With PET-MAD-S 1.6 (machine-learned potential), we obtain for RuMg in P-6m2 (remark: without LO-TO splitting) a highest Γ-point phonon frequency of 322 cm⁻¹.

Calculations on delta-TiH2 in Fm-3m (-3% (001) biaxial strain) with LDA yield an in-plane ρλ product of 14.28 10⁻¹⁶ Ω m², a ρλ along the c-axis of 17.32 10⁻¹⁶ Ω m², an energy difference ΔE with respect to the unstrained lattice of -1.430 meV per atom and a direction-averaged in-plane stress σip (positive for tension) of -0.975 GPa.

Calculations on La4O4SeS in C2/m with PBEsol yield a calculated density of 6.170 g/cm^3, an average distance from each atom to its closest neighbor of 2.525 Å, an a-axis lattice constant of 15.62 Å, a b-axis length of 4.032 Å, a c-axis length of 6.984 Å and a lattice parameter β (conventional cell) of 116.6 deg.

With r2SCAN, we obtain for TaWMo2 in Fm-3m a DOS near EF (about ±0.2 eV) of 0.432 states/eV per atom, a mean magnitude of the group velocity on the Fermi surface of 7.652 10⁵ m/s, a Voigt–Reuss–Hill shear modulus of 120.5 GPa, a modulus of elasticity (Hill average) of 314.5 GPa, a C11 of 479.7 GPa and a C12 of 163.4 GPa.

With r2SCAN, we obtain for ScPt2In in Fm-3m a lowest Γ-point phonon frequency excluding acoustic modes (imaginary reported as negative) of 61.83 cm⁻¹.

Calculations on IrCuAl2 in P4/mmm with WC yield a DOS near EF (about ±0.2 eV) of 0.267 states/eV per atom and a mean magnitude of the group velocity on the Fermi surface of 7.228 10⁵ m/s.

Calculations on Ga2AlP2As in I-4m2 with HSE06@PBE yield a calculated minimum direct band gap of 2.239 eV.

Calculations on rutile GeO2 in P42/mnm (at 12 GPa) with r2SCAN+D3(BJ) yield a calculated energy gap of 2.91 eV. Measurements on GeO2 (rutile, P42/mnm) at ambient pressure find a band gap of 4.68 eV (10 K, optical absorption).

Calculations on CuRu3 in P-6m2 (on the lattice of MoRu3) with PBEsol yield a ρ(300 K) of 12.2 μΩ-cm.

With PBEsol, we obtain for LaSi2Ge2 in P-3m1 (on the lattice of LaAl2Ge2) an e-ph resistivity at 300 K (I ∥ ab) of 49.46 μΩ-cm, a phonon-limited resistivity along the c axis at 300 K of 57.30 μΩ-cm, an electron-phonon coupling parameter of 1.170 and an electron mean free path at 300 K of 2.876 nm.

Calculations on rock-salt BaTe in Fm-3m (-2% biaxial strain in the (001) plane) with PBEsol yield a calculated density of 5.439 g/cm^3, an average distance from each atom to its closest neighbor of 3.404 Å, a distance from barium to the closest atom in its first coordination shell of 3.404 Å, a maximum distance from Ba to its first-shell neighbors of 3.489 Å and a lattice strain Δd/d0 of the (001) planes of 0.436 %. Measurements on unstrained BaTe (Fm-3m) find a density of 5.13 g/cm³ (298 K).

With r2SCAN, we obtain for RuIrGeSi in P4mm a calculated energy gap of 0.00 eV.

With r2SCAN, we obtain for InGa2PSb2 in I-4m2 an enthalpy of formation of -0.22 eV per atom.

With PET-OMAD-S (machine-learned potential), we obtain for LiAg2Al in Fm-3m a longitudinal wave speed cL in a polycrystal of 4.250 km/s, a S-wave velocity of the polycrystalline material of 2.195 km/s and a ΘD (elastic) of 295.6 K.

Calculations on BGaAl2N4 in I-4 with LDA yield a reciprocal of the direction-averaged inverse hole effective mass of 0.625 m0.

With PBEsol, we obtain for TiNbCu2 in P-6m2 a lowest Γ-point phonon frequency excluding acoustic modes (imaginary reported as negative) of 75.08 cm⁻¹.

Calculations on Al2Cu in P-3m1 with r2SCAN yield an e-ph resistivity at 300 K (I ∥ ab) of 4.066 μΩ-cm, a phonon-limited resistivity along the c axis at 300 K of 7.619 μΩ-cm, an electron-phonon coupling parameter of 0.264 and an electron mean free path at 300 K of 22.62 nm. As measured, Al2Cu (I4/mcm) has a resistivity of 6 μΩ cm. As measured, Al2Cu (body-centered tetragonal, I4/mcm) has a resistivity of 8 μΩ cm.

With PBEsol, we obtain for ordered Cs0.75Na0.25F in Pm-3m a calculated energy gap of 4.39 eV.

Calculations on hcp Sc in P63/mmc (at 2 GPa) with LDA yield a DOS near EF (about ±0.2 eV) of 1.794 states/eV per atom and a mean magnitude of the group velocity on the Fermi surface of 2.667 10⁵ m/s.

With LDA, we obtain for B2 CaCd in Pm-3m a C44 of 36.21 GPa, a νH of 0.269, a longitudinal wave speed cL in a polycrystal of 3.794 km/s, a S-wave velocity of the polycrystalline material of 2.134 km/s and a ΘD (elastic) of 240.6 K.

With GW (G0W0@PBE), we obtain for zinc-blende AlAs in F-43m (on the lattice of GaAs) a calculated energy gap of 2.05 eV. In the lab, unstrained AlAs (F-43m) shows a band gap of 2.16 eV (298 K).

With PBEsol, we obtain for CsCl-type RuGa an a-axis lattice constant of 2.989 Å, a calculated density of 10.62 g/cm^3, an average distance from each atom to its closest neighbor of 2.589 Å, a distance from ruthenium to the closest atom in its first coordination shell of 2.589 Å and a maximum distance from Ru to its first-shell neighbors of 2.589 Å. As measured, it has a = 3.01 Å (CsCl type).

Calculations on α-AlF3 in R-3c with PET-OMat-S (machine-learned potential) yield an average volume per atom of 11.6 Å3/atom. Measurements on AlF3 (R-3c) find a volume of 10.92 Å³/atom (diffraction).

With PBEsol, we obtain for Al2CGe in P6_3/mmc a lowest Γ-point phonon frequency excluding acoustic modes (imaginary reported as negative) of 61.43 cm⁻¹.

With r2SCAN, we obtain for PdPt3 in Pm-3m a calculated density of 18.89 g/cm^3, an average distance from each atom to its closest neighbor of 2.780 Å, an a-axis lattice constant of 3.932 Å, a Pd–neighbour distance averaged over the 12 closest atoms of 2.780 Å and a Pt–neighbour distance averaged over the 12 closest atoms of 2.780 Å.

Calculations on NaIn2 in Fd-3m with LDA yield a DOS near EF (about ±0.2 eV) of 0.462 states/eV per atom.

Calculations on D022 NbAl3 in I4/mmm with PBEsol (remark: doubtful) yield a free-carrier plasma energy averaged over all directions of 1.640 eV, a ħω_p,ab of 1.588 eV, an intraband plasma energy for polarisation parallel to the c axis of 1.740 eV and a ρλ along the c-axis of 65.89 10⁻¹⁶ Ω m².

With HSE06@PBE, we obtain for cubic KTaO3 a calculated minimum direct band gap of 4.555 eV. Measurements on KTaO3 (Pm-3m) find a smallest direct gap of 4.35 eV (single crystal, spectroscopic ellipsometry).

Calculations on ZrTiN2 in P4/mmm (1 + 1 superlattice) with CHGNet 0.3.0 (machine-learned potential) yield an average volume per atom of 11.1 Å3/atom.

Calculations on Cs2TiCl6 in Fm-3m (-0.8% biaxial strain in the (001) plane) with PBEsol yield an average volume per atom of 29.0 Å3/atom. Experiment gives unstrained Cs2TiCl6 (Fm-3m) a volume of 29.64 Å³/atom (diffraction).

Calculations on wurtzite SiC (at p = 2 GPa) with PBEsol yield a relative volume variation of -0.877 %.

Calculations on TiCd in P4/nmm with PBE yield an average volume per atom of 19.0 Å3/atom. When it is measured, the volume is 18.88 Å³/atom (diffraction).